hybrid DFT (HSE06) run on ordered Ba0.5Sr0.5Cl2 (space group P4/mmm, tetragonal), (1,1) superlattice finished: theoretical bandgap energy = 6.37 eV
DFT-PBEsol run on Ir3Pt3V2 (space group P-6m2, hexagonal) finished: formation energy from the elements = -0.44 eV per atom
DFT-PBEsol run on Zn4PbS4Te (space group R3m, rhombohedral) finished: N(E) within ~0.2 eV of EF = 0.147 states/eV per atom
DFT (LDA) run on Al3Ag2CuO6 (space group C2/m, monoclinic) (remark: doubtful) finished: hole conductivity effective mass (directional harmonic mean) = 1.147 m_e
WC run on AlRbSi (space group P-6m2, hexagonal) finished: elastic stiffness constant C13 = 4.45 GPa, elastic stiffness constant C33 = 45.46 GPa, elastic stiffness constant C44 = 12.00 GPa, ν (Hill average) = 0.224, aggregate compressional wave velocity VP = 4.916 km/s, polycrystalline shear wave velocity = 2.930 km/s
DFT (r2SCAN) run on rock-salt MgTe, pressure: 2 GPa finished: theoretical direct band gap = 2.955 eV; vs experimental value: MgTe (F-43m) at ambient pressure: band gap 3.5 eV (quoted in the Experimental column of Table 1)
DFT-PBEsol run on CdSrO2 (space group R-3m, rhombohedral) finished: shear modulus (VRH average) = 41.34 GPa, E_Hill = 110.7 GPa, elastic stiffness constant C11 = 180.6 GPa, elastic stiffness constant C12 = 96.18 GPa, elastic stiffness constant C13 = 77.73 GPa
PET-OMAD-S (machine-learned potential) run on AlZn3Mg2 (space group R-3m, rhombohedral), +0.8% isotropic strain within the (0001) plane finished: E_strained − E_unstrained = 0.773 meV per atom, direction-averaged in-plane stress σip (positive for tension) = 0.942 GPa
DFT-PBEsol run on Cd2Zn3S4Se (space group R3m) finished: cell volume per atom = 21.9 A^3/atom
DFT (r2SCAN) run on MgCd2S3 (space group P-3m1), +1.5% biaxial strain in the (0001) plane (remark: without LO-TO splitting) finished: maximum zone-center phonon frequency (no LO-TO splitting) = 313 cm⁻¹
hybrid DFT (HSE06) run on IrLa2Ca (space group R-3m, rhombohedral) (remark: without LO-TO splitting) finished: maximum zone-center phonon frequency (no LO-TO splitting) = 137 cm⁻¹
hybrid DFT (HSE06) run on CaRhZn5 (space group P4/mmm) finished: N(E) within ~0.2 eV of EF = 0.427 states/eV per atom
DFT-PBEsol run on CdScCsBr6 (space group P312, trigonal) finished: shear modulus (VRH average) = 4.91 GPa, E_Hill = 13.15 GPa, elastic stiffness constant C11 = 25.38 GPa, elastic stiffness constant C12 = 12.46 GPa, elastic stiffness constant C13 = 10.12 GPa
GW (G0W0@HSE06) run on C2Cl4S2 (space group P21/c), at 6 GPa finished: theoretical direct band gap = 5.066 eV
DFT (r2SCAN) run on Lu4CS3 (space group I4/mmm, tetragonal), in the unit cell of Sc4CS3 finished: mean nearest-neighbour (NN) spacing = 2.463 Å, mean radius of the first coordination shell around the lutetium site = 2.519 Å
DFT (r2SCAN) run on Ru3Nb (space group P63/mmc, hexagonal), in the unit cell of VRu3 finished: mean nearest-neighbour (NN) spacing = 2.625 Å, average Nb-site bond length (12 nearest neighbors) = 2.671 Å
DFT (LDA) run on NbZnLaCaO6 (space group P1, triclinic) (remark: doubtful: it includes the strain energy of another functional's geometry) finished: formation energy from the elements = -3.08 eV per atom
r²SCAN+D3(BJ) run on BeZn4S5 (space group I-4m2) finished: hole conductivity effective mass (directional harmonic mean) = 0.447 m_e
DFT (r2SCAN) run on AlLaCO (space group P63mc, hexagonal) finished: cell volume per atom = 15.5 A^3/atom
DFT-PBEsol run on CaAg2O4 (space group I41/a, tetragonal) finished: lowest optical phonon frequency at Γ (imaginary shown as negative) = 127.9 cm⁻¹, mean phonon thermal conductivity κph at a temperature of 300 K = 10.44 W/m-K, lattice thermal conductivity perpendicular to the c axis at room temperature = 9.981 W/m-K, lattice contribution to the c-axis thermal conductivity at room temperature = 11.37 W/m-K, isotropic average of the lattice thermal conductivity tensor at room temperature in the absence of isotopic disorder = 10.52 W/m-K
PET-OMAD-S (machine-learned potential) run on Sn2PbMgTe4 (space group P2/m, monoclinic) finished: lowest optical phonon frequency at Γ (imaginary shown as negative) = 29.75 cm⁻¹
DFT-PBEsol run on InAl2NP2 (space group Cm) finished: theoretical bandgap energy = 0.00 eV
DFT-PBEsol run on γ′-PdFe3N finished: formation energy from the elements = -0.18 eV per atom
DFT-PBEsol run on CsRbLi2I4 (space group Imm2) (remark: doubtful) finished: hole conductivity effective mass (directional harmonic mean) = 0.865 m_e
DFT (r2SCAN) run on CaTiZnGa (space group F-43m), on the lattice of CaScZnGa finished: N(E) within ~0.2 eV of EF = 0.698 states/eV per atom, mean magnitude of the group velocity on the Fermi surface = 2.683 10⁵ m/s, spin polarisation in the vicinity of the Fermi level = 58.72 %, max. atomic spin moment ms = 1.239 μB, directionally averaged bare plasma frequency = 3.202 eV, (ρλ)_avg over directions = 28.11 10⁻¹⁶ Ω m²
hybrid DFT (HSE06) run on ZnLuLaCa (space group I4/mmm, tetragonal) finished: formation energy from the elements = -0.14 eV per atom
DFT (r2SCAN) run on Cu2LuO4 (space group I41/a, tetragonal) finished: cell volume per atom = 10.5 A^3/atom
RPA@r²SCAN run on ZnPd2Cu (space group Fm-3m) finished: formation energy from the elements = -0.47 eV per atom
DFT (r2SCAN) run on NiTiSi4 (space group R-3m, rhombohedral) finished: theoretical bandgap energy = 0.00 eV
DFT (r2SCAN) run on HgSrSi (space group P63/mmc, hexagonal) finished: cell volume per atom = 26.2 A^3/atom
hybrid DFT (HSE06) run on NiTiSrAs2 (space group I-4m2, tetragonal) finished: cell volume per atom = 20.2 A^3/atom
r²SCAN+D3(BJ)-ATM run on alpha-VSr2O4 (space group I4/mmm, tetragonal) finished: magnetic moment = 0.14 Bohr magnetons per atom